First-principles data

| formula | space group | system | theory | remark | result | experiment |
|---|---|---|---|---|---|---|
| Be₆S₅O | P31m, #157 | +1.6% biaxial strain in the (0001) plane | r²SCAN | - | a-axis length 5.835 Å; lattice parameter c 5.410 Å; mass density 2.398 g/cm^3; mean nearest-neighbour distance 1.934 Å; min. Be–1NN distance 1.716 Å; distance from Be to its farthest first-shell neighbor 2.084 Å | - |
| In7P2As3Sb2 | R3m | -1.5% uniaxial strain along [1-100] | r²SCAN | - | a-axis length 4.327 Å; lattice parameter c 75.28 Å; mass density 5.389 g/cm^3; mean nearest-neighbour distance 2.631 Å; min. P–1NN distance 2.565 Å; distance from P to its farthest first-shell neighbor 2.631 Å | - |
| GaAl₂N₃ | I4̄m2, #119 | -1% biaxial strain in the (001) plane | GGA-PBEsol | - | a-axis length 3.096 Å; lattice parameter c 13.36 Å; mass density 4.297 g/cm^3; mean nearest-neighbour distance 1.897 Å; min. Ga–1NN distance 1.939 Å; distance from Ga to its farthest first-shell neighbor 1.939 Å | - |
| In₄GaPAs₄ | Imm2, #44 | - | r²SCAN | - | a-axis length 4.216 Å; b-axis length 4.226 Å; lattice parameter c 30.00 Å; mass density 5.342 g/cm^3; mean nearest-neighbour distance 2.573 Å | - |
| SrNiCu₂ | R3̄m, #166 | - | r²SCAN | - | a-axis length 4.121 Å; lattice parameter c 15.53 Å; mass density 5.964 g/cm^3; mean nearest-neighbour distance 2.534 Å | - |
| CoAu₂CuSn₂ | Immm, #71 | -0.75% uniaxial strain along [100] | GGA-PBEsol | not the ground state | a-axis length 3.847 Å; b-axis length 4.191 Å; lattice parameter c 12.79 Å; mass density 12.14 g/cm^3; mean nearest-neighbour distance 2.649 Å; min. Sn–1NN distance 2.706 Å | - |
| PNO | I2₁2₁2₁, #24 | - | HSE06 | - | a-axis length 4.490 Å; b-axis length 4.826 Å; lattice parameter c 7.014 Å; mass density 2.665 g/cm^3; mean nearest-neighbour distance 1.565 Å | - |
| In₆PSb₅ | C222, #21 | at 2 GPa | r²SCAN | - | a-axis length 6.363 Å; b-axis length 19.06 Å; lattice parameter c 6.365 Å; mass density 5.715 g/cm^3; mean nearest-neighbour distance 2.699 Å; min. In–1NN distance 2.577 Å | - |
| GaAl₂As₃ | I4̄m2, #119 | - | r²SCAN | - | a-axis length 4.016 Å; lattice parameter c 16.99 Å; mass density 4.223 g/cm^3; mean nearest-neighbour distance 2.455 Å; min. Ga–1NN distance 2.459 Å; distance from Ga to its farthest first-shell neighbor 2.459 Å | - |
| Ga4AlP4Sb | Imm2 | -1% biaxial strain in the (001) plane | HSE06 | - | a-axis length 3.916 Å; b-axis length 19.63 Å; lattice parameter c 5.642 Å; mass density 4.223 g/cm^3; mean nearest-neighbour distance 2.384 Å; min. P–1NN distance 2.355 Å | - |
| Nb2Co2GaSb | I-42d | - | HSE06 | - | a-axis length 5.783 Å; lattice parameter c 11.54 Å; mass density 8.521 g/cm^3; mean nearest-neighbour distance 2.469 Å; mean nearest-neighbour (NN) distance of antimony for a coordination number of 4 2.506 Å | - |
| SrN6 | Fddd | - | HSE06 | - | a-axis length 6.120 Å; b-axis length 11.58 Å; lattice parameter c 12.03 Å; mass density 2.674 g/cm^3; mean nearest-neighbour distance 1.384 Å; mean nearest-neighbour (NN) distance of strontium for a coordination number of 8 2.719 Å | a = 6.12, b = 11.546, c = 11.826 Å (single crystal, single-crystal X-ray diffraction, on the paper's own axes), density 2.73 g/cm³ |
| 3R-MoSe₂ | - | -2.4% uniaxial strain along [0001] | r2SCAN+D3(BJ) | - | a-axis length 3.311 Å; lattice parameter c 18.99 Å; mass density 7.015 g/cm^3; mean nearest-neighbour distance 2.525 Å; min. Se–1NN distance 2.524 Å; distance from Se to its farthest first-shell neighbor 2.526 Å | unstrained MoSe2 (3-layer polytype, R3m): a = 3.292, c = 19.392 Å (powder); unstrained MoSe2 (P63/mmc): density 6.9 g/cm³ |
| scheelite-type CaMoO₄ | - | - | r²SCAN | - | a-axis length 5.226 Å; lattice parameter c 11.38 Å; mass density 4.274 g/cm^3; mean nearest-neighbour distance 1.888 Å; min. O–1NN distance 1.776 Å; distance from O to its farthest first-shell neighbor 1.776 Å | a = 5.226, c = 11.43 Å (scheelite, 298 K, X-ray diffraction), density 4.28 g/cm³ (scheelite) |
| Al₆P₂AsSb₃ | P3m1, #156 | - | r²SCAN | - | a-axis length 4.129 Å; lattice parameter c 20.48 Å; mass density 3.647 g/cm^3; mean nearest-neighbour distance 2.488 Å; min. As–1NN distance 2.471 Å; distance from As to its farthest first-shell neighbor 2.505 Å | - |
| RbTlI₂ | R3m, #160 | - | r²SCAN | - | a-axis length 4.995 Å; lattice parameter c 26.28 Å; mass density 4.770 g/cm^3; mean nearest-neighbour distance 3.582 Å | - |
| tetragonal SiS2 | I-42d | -0.8% biaxial strain in the (110) plane | r²SCAN | - | a-axis length 5.542 Å; lattice parameter c 8.625 Å; mass density 2.312 g/cm^3; mean nearest-neighbour distance 2.133 Å; min. S–1NN distance 2.133 Å; distance from S to its farthest first-shell neighbor 2.135 Å | unstrained SiS2 (I-42d): a = 5.42, c = 8.718 Å (X-ray diffraction); unstrained SiS2 (orthorhombic, Ibam): density 2.02 g/cm³ |
| YCu₄Zn₂ | I4/mmm, #139 | +0.75% biaxial strain in the (001) plane | r²SCAN | - | a-axis length 6.440 Å; lattice parameter c 4.924 Å; mass density 7.707 g/cm^3; mean nearest-neighbour distance 2.503 Å; min. Y–1NN distance 2.827 Å; distance from Y to its farthest first-shell neighbor 3.007 Å | - |
| In₂AlGaP₂Sb₂ | Pm, #6 | - | r²SCAN | - | a-axis length 6.031 Å; b-axis length 4.238 Å; lattice parameter c 8.506 Å; mass density 4.825 g/cm^3; mean nearest-neighbour distance 2.517 Å; conventional-cell β 90.01 degrees | - |
| Mg₅Zn₂O₇ | I4/mmm, #139 | - | r²SCAN | - | a-axis length 2.986 Å; lattice parameter c 29.52 Å; mass density 4.596 g/cm^3; mean nearest-neighbour distance 2.099 Å; min. Zn–1NN distance 2.112 Å; distance from Zn to its farthest first-shell neighbor 2.133 Å | - |
| 4H-ZnS | - | +2% uniaxial strain along [11-20] | r²SCAN | - | a-axis length 3.805 Å; lattice parameter c 12.42 Å; mass density 4.100 g/cm^3; mean nearest-neighbour distance 2.335 Å; min. Zn–1NN distance 2.334 Å; distance from Zn to its farthest first-shell neighbor 2.346 Å | unstrained ZnS (4H, P63mc): a = 3.82, c = 12.48 Å; unstrained ZnS (phase not stated): density 4.09 g/cm³ (298 K, CVD) |
| Ga₄AlP₄As | Imm2, #44 | - | r²SCAN | - | a-axis length 3.890 Å; b-axis length 3.890 Å; lattice parameter c 27.48 Å; mass density 4.031 g/cm^3; mean nearest-neighbour distance 2.376 Å | - |
| MgZrN₂ | I4₁/amd, #141 | -1% biaxial strain in the (001) plane | r²SCAN | - | a-axis length 4.412 Å; lattice parameter c 9.285 Å; mass density 5.274 g/cm^3; mean nearest-neighbour distance 2.208 Å; min. N–1NN distance 2.208 Å; distance from N to its farthest first-shell neighbor 2.420 Å | - |
| Pb2MgSnTe4 | R3m | +2% biaxial strain in the (11-20) plane | HSE06 | - | a-axis length 4.530 Å; lattice parameter c 44.86 Å; mass density 6.800 g/cm^3; mean nearest-neighbour distance 3.061 Å; min. Te–1NN distance 2.920 Å; distance from Te to its farthest first-shell neighbor 3.497 Å | - |
| Ti4MoIr3 | I4/mmm | - | r²SCAN | - | a-axis length 4.404 Å; lattice parameter c 12.32 Å; mass density 12.02 g/cm^3; mean nearest-neighbour distance 2.678 Å | - |
| CaZrPbO₅ | P1̄, #2 | -1.2% uniaxial strain along [100] | r²SCAN | - | a-axis length 5.458 Å; b-axis length 6.365 Å; lattice parameter c 7.641 Å; mass density 6.157 g/cm^3; mean nearest-neighbour distance 2.110 Å; min. Pb–1NN distance 2.078 Å | - |
| Mg5Ni | P4/mmm | - | r²SCAN | - | a-axis length 3.134 Å; lattice parameter c 11.84 Å; mass density 2.575 g/cm^3; mean nearest-neighbour distance 2.889 Å | - |
| LaCoH₆ | R3̄m, #166 | -0.5% biaxial strain in the (0001) plane | r²SCAN | - | a-axis length 4.513 Å; lattice parameter c 11.40 Å; mass density 5.053 g/cm^3; mean nearest-neighbour distance 1.638 Å; min. H–1NN distance 1.515 Å; distance from H to its farthest first-shell neighbor 1.515 Å | - |
| Hg3BiClI2 | Pm | - | r²SCAN | - | a-axis length 7.054 Å; b-axis length 5.022 Å; lattice parameter c 7.596 Å; mass density 6.912 g/cm^3; mean nearest-neighbour distance 2.763 Å; conventional-cell β 100.8 degrees | - |
| LaBiO2S | P3m1 | - | GGA-PBEsol | - | a-axis length 3.982 Å; lattice parameter c 6.820 Å; mass density 7.306 g/cm^3; mean nearest-neighbour distance 2.496 Å | - |
| BaCu3O4 | Cmmm | +1.5% uniaxial strain along [001] | r²SCAN | - | a-axis length 5.502 Å; b-axis length 10.96 Å; lattice parameter c 4.013 Å; mass density 5.381 g/cm^3; mean nearest-neighbour distance 2.031 Å; min. Cu–1NN distance 1.915 Å | BaCu3O4 (Cmmm): a = 5.5, b = 10.98 Å (X-ray diffraction, on the paper's own axes) |
| ScSb | P6₃/mmc, #194 | at 2 GPa | r²SCAN | - | a-axis length 4.113 Å; lattice parameter c 6.902 Å; mass density 5.476 g/cm^3; mean nearest-neighbour distance 2.935 Å; min. Sc–1NN distance 2.935 Å; distance from Sc to its farthest first-shell neighbor 2.935 Å | - |